{"formula": "K4H4TeS3", "sg": "P1", "xc": "PBE0", "computed lowest direct bandgap [eV]": 3.100}
{"formula": "Sc2SbBi", "sg": "P63/mmc", "xc": "GGA-PBEsol", "stiffness matrix element C33 [GPa]": 106.0, "stiffness matrix element C44 [GPa]": 58.48, "Poisson's ratio from the Hill-averaged bulk and shear moduli": 0.279, "vL (polycrystal) [km/s]": 4.107, "transverse elastic wave velocity in the polycrystal [km/s]": 2.276, "θD from the mean sound velocity [K]": 256.2}
{"formula": "calcium molybdenum sulfide CaMoS4", "sg": "I4_1/a", "xc": "GGA-PBEsol", "density [g/cm³]": 3.164, "average nearest-neighbor distance [Å]": 2.311, "unit-cell parameter a [Å]": 6.110, "c [Å]": 14.86, "average first-shell bond length around the S site [Å]": 2.191}
{"formula": "MgCdZnO3", "sg": "P-3m1", "case": "-2% uniaxial strain along [0001]", "xc": "r²SCAN", "average transverse strain [%]": 0.582}
{"formula": "Sr2Cu2CdO2Se2", "sg": "I4/mmm", "xc": "HSE06", "remark": "without LO-TO splitting", "highest Γ-point phonon frequency [1/cm]": 603}
{"formula": "RbLi2PBr6", "sg": "R-3", "xc": "optB88-vdW", "remark": "doubtful", "electron effective mass [m0]": 1.79}
{"formula": "SrRuTeO6", "sg": "P312", "xc": "vdW-DF2", "lowest zone-center optical phonon frequency (negative if imaginary) [1/cm]": 128.1}
{"formula": "strontium vanadium fluoride SrVF6", "sg": "R-3m", "case": "+1% (11-20) biaxial strain", "xc": "SevenNet-l3i5+D3(BJ) (machine-learned potential)", "strain energy Es [meV per atom]": 0.514, "average in-plane stress (tensile positive) [GPa]": 0.609}
{"formula": "cadmium mercury manganese oxide CdHg2Mn2O5", "sg": "R3m", "xc": "r2SCAN+rVV10", "electronic DOS in a window of about ±0.2 eV centered on the Fermi energy [states/eV per atom]": 0.169, "spin polarization ratio near the Fermi energy [%]": 57.01, "largest local spin magnetic moment μ_spin [μ_B]": 4.033}
{"formula": "ordered Zr2In0.5Al0.5", "sg": "P-6m2", "xc": "LAK", "computed E_gap [eV]": 0.00}
{"formula": "KAlSiO4", "sg": "I-4", "xc": "PET-MAD-S 1.6 (machine-learned potential)", "K0 [GPa]": 61, "lab value": "KAlSiO4 (P63): bulk modulus = 58.6 GPa (powder, synchrotron X-ray diffraction to 6.1 GPa at room temperature)"}
{"formula": "ordered Mg0.25Zn0.75S0.25Te0.75", "sg": "R3m", "xc": "GGA-PBEsol", "lowest zone-center optical phonon frequency (negative if imaginary) [1/cm]": 54.60}
{"formula": "P", "sg": "P2/m", "case": "+0.5% uniaxial strain along [010]", "xc": "LDA (VWN)", "electronic DOS in a window of about ±0.2 eV centered on the Fermi energy [states/eV per atom]": 0.042}
{"formula": "wurtzite-derived Mg2PN3", "xc": "evGW@r2SCAN", "computed lowest direct bandgap [eV]": 6.611}
{"formula": "silver gold oxide Ag5AuO4", "sg": "C2/m", "xc": "GGA-PBEsol", "ΔEf [eV atom⁻¹]": 0.00}
{"formula": "ordered Cs0.5Rb0.5CdAs", "sg": "P4mm", "xc": "r²SCAN", "unit-cell parameter a [Å]": 4.657, "c [Å]": 8.570, "density [g/cm³]": 5.298, "average nearest-neighbor distance [Å]": 3.069}
{"formula": "ordered Ba2Mg1.5Zn0.5Al", "sg": "Cm", "xc": "r²SCAN", "electronic DOS in a window of about ±0.4 eV centered on the Fermi energy [states/eV per atom]": 0.696, "largest normal-mode wavenumber at the simulation cell's Brillouin-zone center [1/cm]": 275.9, "mixing energy relative to Ba2Zn2Al and Ba2Mg2Al in the Immm structure [meV per atom]": 12.60}
{"formula": "ordered PbS0.25Se0.5Te0.25", "sg": "R3m", "xc": "r2SCAN+SOC", "electron effective mass [m0]": 0.41}
{"formula": "copper indium antimonide Cu3InSb2", "sg": "I4/mmm", "xc": "r2SCAN+rVV10", "electronic DOS in a window of about ±0.2 eV centered on the Fermi energy [states/eV per atom]": 0.370}
{"formula": "V2Mn", "sg": "I4/mmm", "case": "-1.5% biaxial strain in the (110) plane", "xc": "optB88-vdW", "mean atomic volume [A^3/atom]": 12.0}
{"formula": "Zr2TiAuN", "sg": "P4/mmm", "xc": "GGA-PBEsol", "ΔEf [eV atom⁻¹]": -1.10}
{"formula": "intermetallic Ag2Au", "sg": "I4/mmm", "case": "in the Pd2Au lattice", "xc": "r²SCAN", "remark": "without LO-TO splitting", "highest Γ-point phonon frequency [1/cm]": 194}
{"formula": "HfZrN2O", "sg": "I4mm", "case": "+0.5% axial strain in the [110] direction", "xc": "r²SCAN", "unit-cell parameter a [Å]": 4.007, "c [Å]": 10.92, "density [g/cm³]": 5.943, "average nearest-neighbor distance [Å]": 2.023, "shortest Hf nearest-neighbour distance [Å]": 1.936, "longest Hf–neighbour distance in the first coordination sphere [Å]": 2.141}
{"formula": "HgGa2SeTe3", "sg": "P1", "xc": "HSE06", "remark": "without LO-TO splitting", "highest Γ-point phonon frequency [1/cm]": 232}
{"formula": "intermetallic CaYIr4", "sg": "F-43m", "case": "+1% (001) biaxial strain", "xc": "HSE06", "mean atomic volume [A^3/atom]": 17.8}
{"formula": "Ge2N2O", "sg": "Cmc2_1", "case": "+1.6% (001) biaxial strain", "xc": "r²SCAN", "longest Ge–neighbour distance in the first coordination sphere [Å]": 1.841, "lattice strain Δd/d0 of the (001) planes [%]": -0.354}
{"formula": "PbZnSeTe", "sg": "P3m1", "case": "in the CdZnSeTe lattice", "xc": "PET-OMat-S (machine-learned potential)", "lowest zone-center optical phonon frequency (negative if imaginary) [1/cm]": -32.13}
{"formula": "delta-titanium nitride", "case": "-2.4% (111) biaxial strain", "xc": "GGA-PBEsol", "300 K lattice-scattering resistivity in the basal plane [uOhm cm]": 11.79, "phonon contribution to the c-axis resistivity at 300 K [uOhm cm]": 13.00, "electron-phonon coupling parameter": 0.626, "electron mean free path λ (300 K) [nm]": 4.998, "lab value": "unstrained TiN (NaCl type, Fm-3m): resistivity = 22 μΩ cm; unstrained TiN (face-centred cubic, Fm-3m): resistivity = 25 μΩ cm (298 K)"}
{"formula": "ordered Mg0.25Cd0.75Se0.25Te0.75", "sg": "Cm", "xc": "WC", "orientationally averaged effective hole mass (harmonic average) [m0]": 0.232}
{"formula": "InGaS2Se", "sg": "Cm", "case": "+0.75% biaxial strain in the (001) plane", "xc": "HSE06", "unit-cell parameter a [Å]": 13.28, "cell parameter along the b axis [Å]": 3.863, "c [Å]": 5.571, "density [g/cm³]": 4.208, "average nearest-neighbor distance [Å]": 2.369, "shortest S nearest-neighbour distance [Å]": 2.325}
{"formula": "cubic KTO", "case": "-2% axial strain in the [111] direction", "xc": "r²SCAN", "lowest zone-center optical phonon frequency (negative if imaginary) [1/cm]": 49.34}
{"formula": "scandium silver sulfide ScAgS2", "sg": "P3m1", "xc": "PET-OMat-S (machine-learned potential)", "lowest zone-center optical phonon frequency (negative if imaginary) [1/cm]": 45.53}